Computed values

Calculations on HfSi3C4 (Amm2) (Amm2 site ordering) with DFT (r2SCAN) yield a V/N of 11.7 Å^3/atom.
With DFT (r2SCAN), we obtain for ordered Hg0.5Mg0.25Zn0.25Se (C2) a V/N of 26.9 Å^3/atom.
Calculations on Ga7N2P2As3 (Cm) with hybrid DFT (HSE06) yield a V/N of 18.3 Å^3/atom.
With hybrid DFT (HSE06), we obtain for Zr3Ni4Zn2 (C2/m) a V/N of 15.3 Å^3/atom.
Calculations on CrRu2ZnHg (Pmmn) with PET-OMat-S (machine-learned potential) yield a V/N of 15.5 Å^3/atom.
Calculations on ordered Ba0.5Ca0.5ZnSn (Imm2) (at 2 gigapascals) with DFT (PBEsol) yield a V/N of 26.1 Å^3/atom.
As measured, La4Ni3O8 (I4/mmm) at ambient pressure has a volume of 13.72 Å³/atom (diffraction). With DFT (r2SCAN), we obtain for La4Ni3O8 (I4/mmm) (at 2 gigapascals) a V/N of 13.4 Å^3/atom.
With DFT (r2SCAN), we obtain for Fe3RhSi4 (R3) (remark: doubtful) a V/N of 11.5 Å^3/atom.
Calculations on SrCoSn2Ge (I4mm) with r2SCAN+rVV10 yield a V/N of 22.1 Å^3/atom.
With SevenNet-0 (machine-learned potential), we obtain for PbHg3Te4 (I-42m) a V/N of 39.7 Å^3/atom.
With TPSS, we obtain for AlB4N5 (I-4) (-3% uniaxial strain along [001]) a V/N of 6.7 Å^3/atom.
Calculations on Ba2Ca4Si3GeO14 (Pm) with MACE-MPA-0 (machine-learned potential) yield a V/N of 16.3 Å^3/atom.
Calculations on LuIrFeB2 (I-4m2) with HISS yield a V/N of 12.9 Å^3/atom.
With HSE06+D3(BJ), we obtain for hexagonal W2N3 (uniaxial strain ε = +3.6% along [0001]) a V/N of 11.0 Å^3/atom.
With PET-OMat-S (machine-learned potential), we obtain for WIrCo2 (Cmcm) a V/N of 12.7 Å^3/atom.
With DFT (PBEsol), we obtain for Pd2Au2Al (I4/mmm) a V/N of 15.3 Å^3/atom.
With SCAN+rVV10, we obtain for C3H3IN2O3 (P21/m) a V/N of 12.3 Å^3/atom.
Calculations on ordered GaTe0.5S0.5 (P3m1) (P3m1 ordered phase, 33% dissimilar pairs) with PET-OMAD-S+D3(BJ) (machine-learned potential) yield a V/N of 24.0 Å^3/atom.
In experiments on unstrained VTe (P63/mmc), the volume is 20.61 Å³/atom (diffraction). Calculations on VTe (Cmcm) (uniaxial strain ε = +1.2% along [100]) with SevenNet-0 (machine-learned potential) (remark: doubtful: it relaxed to a cell whose proportions differ from the given one's by over 8%) yield a V/N of 22.1 Å^3/atom.
With DFT (PBEsol), we obtain for AuAgPd2In2 (P3m1) ((0001) in-plane biaxial strain of +2%) a V/N of 17.5 Å^3/atom.
With DFT (r2SCAN), we obtain for orthorhombic MgSiN2 (Pna21) (+0.8% uniaxial strain along [001]) a V/N of 10.6 Å^3/atom.
Calculations on HfPtSSe3 (Cm) with r2SCAN+D3(BJ) yield a V/N of 22.5 Å^3/atom.
Calculations on Mg2Cd3ZnO6 (P2/m) (-1.5% uniaxial strain along [010]) with DFT (r2SCAN) yield a V/N of 11.8 Å^3/atom.
With DFT-LDA, we obtain for CdPb4SeTe4 (Imm2) a V/N of 31.1 Å^3/atom.
Experiment gives unstrained InN (P63mc) a volume of 15.39 Å³/atom (diffraction). With DFT (r2SCAN), we obtain for w-InN ((0001) in-plane biaxial strain of +2.25%) a V/N of 16.1 Å^3/atom.
With DFT (r2SCAN), we obtain for Nb4Co3Ni3Cu2 (Pm) a V/N of 12.8 Å^3/atom.
Calculations on YCu2Si (Cmcm) with DFT (r2SCAN) yield a V/N of 16.3 Å^3/atom.
Calculations on Ag5Cu3 (P2/m) ((001) in-plane biaxial strain of +1.6%) with DFT (r2SCAN) yield a V/N of 15.3 Å^3/atom.
Calculations on SrNi2O3 (Cmmm) with BEEF-vdW yield a V/N of 13.5 Å^3/atom.
Experimentally, MoS2 (R3m) has a volume of 17.73 Å³/atom (diffraction). With rev-vdW-DF2, we obtain for MoS2 (P6_3mc) a V/N of 17.4 Å^3/atom.
When unstrained Ti3Ga (P63/mmc) is measured, the volume is 16.54 Å³/atom (diffraction). Calculations on Ti3Ga (I4/mmm) ((001) in-plane biaxial strain of +3%) with PET-OMat-S (machine-learned potential) yield a V/N of 16.8 Å^3/atom.
With MACE-MPA-0 (machine-learned potential), we obtain for VRhCoPt (Pmmm) a V/N of 13.4 Å^3/atom.